With MACE-MPA-0 (machine-learned potential), we obtain for rock-salt magnesia a Voigt–Reuss–Hill shear modulus of 114.3 GPa, a Young's modulus (Voigt–Reuss–Hill average) of 272.7 GPa, an elastic constant C11 of 265.5 GPa, an elastic constant C12 of 88.88 GPa and an elastic constant C44 of 135.9 GPa. As measured, it has a shear modulus of 131 GPa (periclase, 298 K, isotropic aggregate (VRH)), a Young's modulus of 303.4 GPa (ceramic), a C11 of 286 GPa (single crystal, 293 K, ultrasonic), a C12 of 93 GPa (cubic) and a C44 of 156 GPa (cubic, single crystal, 298 K).
Calculations on Y2AlVO7 (Cm) with PET-OMat-S+D3(BJ) (machine-learned potential) yield a Voigt–Reuss–Hill shear modulus of 39.87 GPa, a Young's modulus (Voigt–Reuss–Hill average) of 107.5 GPa, a Poisson's ratio (Voigt–Reuss–Hill average) of 0.348, a longitudinal sound velocity v_l (polycrystalline) of 6.597 km s⁻¹, a shear sound speed (polycrystalline) of 3.189 km s⁻¹ and a Debye temperature (elastic) of 441.1 K.
Calculations on H3LiPb (Pm-3m, No. 221) with PET-MAD-S 1.6 (machine-learned potential) yield a Voigt–Reuss–Hill shear modulus of 31.81 GPa, a Young's modulus (Voigt–Reuss–Hill average) of 78.08 GPa, an elastic constant C11 of 94.66 GPa, an elastic constant C12 of 24.27 GPa, an elastic constant C44 of 29.73 GPa and a Poisson's ratio (Voigt–Reuss–Hill average) of 0.227.
With r²SCAN+rVV10, we obtain for B3 zinc(II) oxide a Voigt–Reuss–Hill shear modulus of 39.20 GPa, a Young's modulus (Voigt–Reuss–Hill average) of 108.4 GPa, an elastic constant C11 of 178.7 GPa, an elastic constant C12 of 141.9 GPa and an elastic constant C44 of 64.65 GPa. Measurements on ZnO (P63mc) find a Young's modulus of 125 GPa (ceramic, approximate, extrapolated to zero porosity, ultrasonic velocity). Measurements on ZnO (zincite, P63mc) find a shear modulus of 46.3 GPa (298 K, isotropic average, constant electric field).
With revPBE, we obtain for ordered In0.5Al0.5Sb (P-4m2, No. 115) a Voigt–Reuss–Hill shear modulus of 23.81 GPa, a Young's modulus (Voigt–Reuss–Hill average) of 59.84 GPa, an elastic constant C11 of 77.46 GPa, an elastic constant C12 of 16.22 GPa and an elastic constant C13 of 29.71 GPa.
Calculations on hexagonal lithium antimonide with DFT-PBEsol yield a Voigt–Reuss–Hill shear modulus of 24.99 GPa, a Young's modulus (Voigt–Reuss–Hill average) of 58.71 GPa, an elastic constant C11 of 77.00 GPa, an elastic constant C12 of 16.47 GPa and an elastic constant C13 of 2.06 GPa.
Calculations on Co3MgO4 (Pm, No. 6) with SevenNet-l3i5 (machine-learned potential) yield a Voigt–Reuss–Hill shear modulus of 34.63 GPa and a Young's modulus (Voigt–Reuss–Hill average) of 94.36 GPa.
With PET-OMat-S (machine-learned potential), we obtain for Cr3GeO8 (Pmmm) a Voigt–Reuss–Hill shear modulus of 81.70 GPa and a Young's modulus (Voigt–Reuss–Hill average) of 215.7 GPa.
With SevenNet-0 (machine-learned potential), we obtain for CoPtSi (F-43m, No. 216) a Voigt–Reuss–Hill shear modulus of 42.80 GPa, a Young's modulus (Voigt–Reuss–Hill average) of 120.0 GPa, an elastic constant C11 of 252.7 GPa, an elastic constant C12 of 178.3 GPa, an elastic constant C44 of 47.01 GPa and a Poisson's ratio (Voigt–Reuss–Hill average) of 0.402.
Calculations on AlBNSb (P-6m2) with PET-MAD-S 1.6+D3(BJ) (machine-learned potential) yield a Voigt–Reuss–Hill shear modulus of 40.42 GPa, a Young's modulus (Voigt–Reuss–Hill average) of 102.1 GPa, an elastic constant C11 of 344.4 GPa, an elastic constant C12 of 145.8 GPa, an elastic constant C13 of 9.42 GPa and an elastic constant C33 of 29.02 GPa.
With EAM (force field), we obtain for ordered W0.75Mo0.25Fe2 (P3m1, No. 156) a Voigt–Reuss–Hill shear modulus of 97.95 GPa, a Young's modulus (Voigt–Reuss–Hill average) of 258.8 GPa, an elastic constant C11 of 386.0 GPa, an elastic constant C12 of 172.5 GPa, an elastic constant C13 of 168.5 GPa and an elastic constant C33 of 378.4 GPa.
Calculations on O4SrZn3 (R-3m, No. 166) with SevenNet-l3i5+D3(BJ) (machine-learned potential) yield a Voigt–Reuss–Hill shear modulus of 42.76 GPa, a Young's modulus (Voigt–Reuss–Hill average) of 116.5 GPa, an elastic constant C11 of 198.2 GPa, an elastic constant C12 of 123.3 GPa, an elastic constant C13 of 96.95 GPa and an elastic constant C33 of 234.9 GPa.
With PET-MAD-S 1.6 (machine-learned potential), we obtain for ordered Ta0.25Nb0.75N (Pmm2, No. 25) a Voigt–Reuss–Hill shear modulus of 178.7 GPa, a Young's modulus (Voigt–Reuss–Hill average) of 429.2 GPa, a Poisson's ratio (Voigt–Reuss–Hill average) of 0.201, a longitudinal sound velocity v_l (polycrystalline) of 6.899 km s⁻¹, a shear sound speed (polycrystalline) of 4.221 km s⁻¹ and a Debye temperature (elastic) of 630.2 K.
Calculations on HfNbC2 (P4/mmm) with PET-MAD-S 1.6 (machine-learned potential) yield a Voigt–Reuss–Hill shear modulus of 177.0 GPa, a Young's modulus (Voigt–Reuss–Hill average) of 430.0 GPa, an elastic constant C11 of 486.6 GPa, an elastic constant C12 of 178.3 GPa, an elastic constant C13 of 86.53 GPa and an elastic constant C33 of 585.1 GPa.
Calculations on CsCl-type ruthenium monosilicide (Pm-3m, No. 221) with SevenNet-l3i5 (machine-learned potential) yield a Voigt–Reuss–Hill shear modulus of 71.29 GPa, a Young's modulus (Voigt–Reuss–Hill average) of 197.1 GPa, an elastic constant C11 of 386.1 GPa, an elastic constant C12 of 224.3 GPa, an elastic constant C44 of 65.52 GPa and a Poisson's ratio (Voigt–Reuss–Hill average) of 0.382.
Calculations on PtPdNi2 (C2/m) with SevenNet-0 (machine-learned potential) yield a Voigt–Reuss–Hill shear modulus of 62.64 GPa, a Young's modulus (Voigt–Reuss–Hill average) of 170.7 GPa, a Poisson's ratio (Voigt–Reuss–Hill average) of 0.362, a longitudinal sound velocity v_l (polycrystalline) of 4.742 km s⁻¹, a shear sound speed (polycrystalline) of 2.204 km s⁻¹ and a Debye temperature (elastic) of 310.4 K.
Calculations on IrNi3Si8 (P4/mmm, No. 123) with SevenNet-l3i5 (machine-learned potential) (remark: doubtful: it relaxed to a cell whose proportions differ from the given one's by over 8%) yield a Voigt–Reuss–Hill shear modulus of 22.15 GPa, a Young's modulus (Voigt–Reuss–Hill average) of 63.60 GPa, an elastic constant C11 of 195.8 GPa, an elastic constant C12 of 133.4 GPa, an elastic constant C13 of 160.2 GPa and an elastic constant C33 of 195.1 GPa.
Calculations on BaMgSi (P4/nmm, No. 129) with PET-OMAD-S (machine-learned potential) yield a Voigt–Reuss–Hill shear modulus of 23.23 GPa, a Young's modulus (Voigt–Reuss–Hill average) of 56.40 GPa, an elastic constant C11 of 75.90 GPa, an elastic constant C12 of 4.98 GPa, an elastic constant C13 of 19.62 GPa and an elastic constant C33 of 55.84 GPa.
Calculations on zinc(II) sulfide (P63/mmc, No. 194) with MACE-MPA-0 (machine-learned potential) yield a Voigt–Reuss–Hill shear modulus of 16.54 GPa, a Young's modulus (Voigt–Reuss–Hill average) of 46.83 GPa and a ΔE relative to P63mc (form 1) of 319.4 meV per atom. Experimentally, ZnS (F-43m) has a Young's modulus of 74 GPa (polycrystal, standard CVD). Experimentally, ZnS (β, F-43m) has a shear modulus of 31.8 GPa (polycrystal).
Calculations on ordered Ga0.5Al0.5As0.5Sb0.5 (R3m, No. 160) with SevenNet-l3i5 (machine-learned potential) yield a Voigt–Reuss–Hill shear modulus of 24.53 GPa, a Young's modulus (Voigt–Reuss–Hill average) of 63.66 GPa, an elastic constant C11 of 88.92 GPa, an elastic constant C12 of 36.83 GPa, an elastic constant C13 of 31.58 GPa and an elastic constant C33 of 94.21 GPa.
Calculations on GaAl2PAs2 (I-4m2) with GFN1-xTB (tight binding) yield a Voigt–Reuss–Hill shear modulus of 32.03 GPa, a Young's modulus (Voigt–Reuss–Hill average) of 82.55 GPa, an elastic constant C11 of 115.3 GPa, an elastic constant C12 of 30.50 GPa, an elastic constant C13 of 50.59 GPa and an elastic constant C33 of 91.28 GPa.
With DFT-PBE, we obtain for SnGe (F-43m) a Voigt–Reuss–Hill shear modulus of 29.32 GPa, a Young's modulus (Voigt–Reuss–Hill average) of 72.63 GPa, an elastic constant C11 of 74.53 GPa, an elastic constant C12 of 32.16 GPa and an elastic constant C44 of 36.46 GPa.
Calculations on hexagonal gallium(III) nitride with PET-OMat-S (machine-learned potential) yield a Voigt–Reuss–Hill shear modulus of 116.6 GPa, a Young's modulus (Voigt–Reuss–Hill average) of 284.9 GPa, an elastic constant C11 of 340.8 GPa, an elastic constant C12 of 104.2 GPa, an elastic constant C13 of 70.58 GPa and an elastic constant C33 of 366.5 GPa. In experiments on it, the shear modulus is 118 GPa, the Young's modulus is 287 GPa (wurtzite), the C11 is 390 GPa (298 K), the C12 is 145 GPa (298 K), the C13 is 106 GPa (wurtzite) and the C33 is 398 GPa (single crystal, 300 K).
With SevenNet-l3i5 (machine-learned potential), we obtain for MoN3Zr2 (Immm, No. 71) a Voigt–Reuss–Hill shear modulus of 91.69 GPa, a Young's modulus (Voigt–Reuss–Hill average) of 245.8 GPa, a Poisson's ratio (Voigt–Reuss–Hill average) of 0.341, a longitudinal sound velocity v_l (polycrystalline) of 7.091 km s⁻¹, a shear sound speed (polycrystalline) of 3.487 km s⁻¹ and a Debye temperature (elastic) of 512.6 K.